Benchmark for TbOs2Si2 (I4/mmm)

Lattice constant c: calculated: GGA-PBEsol 9.667 Å | expt.: 9.725 Å (diffraction); 9.675 Å (diffraction)
Volume: calculated: r²SCAN 16.7 Å³/atom; GGA-PBEsol 16.31 Å³/atom; GGA-PBE 16.92 Å³/atom; MACE-MPA-0 (machine-learned potential) 17.06 Å³/atom; HSE 16.66 Å³/atom | expt.: 16.62 Å³/atom (diffraction); 16.44 Å³/atom (diffraction)
Lattice constant a: calculated: GGA-PBEsol 4.108 Å | expt.: 4.134 Å (diffraction); 4.122 Å (diffraction)